Calculations on S₇Sn₄Te (space group P3m1) with HSE06+D3 yield a calculated bandgap energy of 1.54 eV.
With DD-PBE0, we obtain for Co substituting for Ti (Co_{Ti}) in tetragonal O₃SrTi (1 in 8) (remark: doubtful: the run may have ended in a false, metastable or unconverged electronic or spin state) a calculated widest band gap in the vicinity of the Fermi level of 1.331 eV, a calculated E_gap (HOMO-LUMO) of 1.331 eV, a net spin magnetic moment per cell of 1 μB and a max. atomic spin moment ms of 0.987 μB. In experiments on undoped O3SrTi (perovskite, I4/mcm), the band gap is 3.26 eV (single crystal, 3 K, optical absorption).
Calculations on a thin film exposing the (010) face of calcium indium bromide CaInBr₃ (about 14 Å thick, with Tl for the outermost In) with HSE06 hybrid DFT yield a calculated lowest direct band-gap energy E_dir of 3.853 eV.
Calculations on Ag₂AsNaO₄ (100) (space group I4̄2m) (7.4 Å film) with r2SCAN meta-GGA yield an E_vac − E_VBM of 5.91 eV.
Calculations on intermetallic BaIrPdIn₂ (100) (space group P4/nmm) (9.3 Å film) with HSEsol+SOC yield a calculated bandgap energy of 0.00 eV.
Calculations on the rubidium silver oxide RbAgO₂ (space group Cmcm) with optPBE-vdW yield a VRH shear modulus G of 12.88 GPa, an aggregate Young's modulus Y (VRH) of 33.75 GPa, a Poisson's ratio νH in the Hill approximation of 0.310, a vL (polycrystal) of 3.289 km s⁻¹, a polycrystalline shear wave velocity of 1.725 km s⁻¹ and a θD^el of 206.2 K.
With DFT (PBEsol), we obtain for the (001) surface of Cd2SiO4 (space group Fddd) (14.8 Å film) a calculated bandgap energy of 1.39 eV.
With TM, we obtain for a neutral Ag vacancy in AgCuAl6 (space group Fm-3m) (32-atom cell) (remark: doubtful) a DOS near EF (about ±0.4 eV) of 0.388 states/eV per atom.
Calculations on a (100)-oriented surface of calcium copper oxide Ca₂CuO₃ (space group Immm) (8.1 Å film) with r2SCAN meta-GGA yield a calculated bandgap energy of 0.00 eV. In experiments on bulk Ca2CuO3 (Immm), the band gap is 1.7 eV (electron spectroscopy).
With optPBE-vdW, we obtain for Ga₂SSe₂ (010) (space group Cm) (7.5 Å film) (remark: doubtful: it includes the strain energy of another functional's geometry) a surface formation energy of 0.43 J/m².
Calculations on the (11-20) surface of AgInSeTe (space group R3m) (6.7 Å film) with MACE-MPA-0 (machine-learned potential) yield a surface formation energy of 0.18 J/m².
With r²SCAN+D3(BJ), we obtain for a neutral N vacancy (next to 2 Ga and 4 Sc) in Sc3GaN4 (space group C2/m) (32-atom cell) a calculated widest band gap in the vicinity of the Fermi level of 0.456 eV and a calculated E_gap (HOMO-LUMO) of 0.000 eV.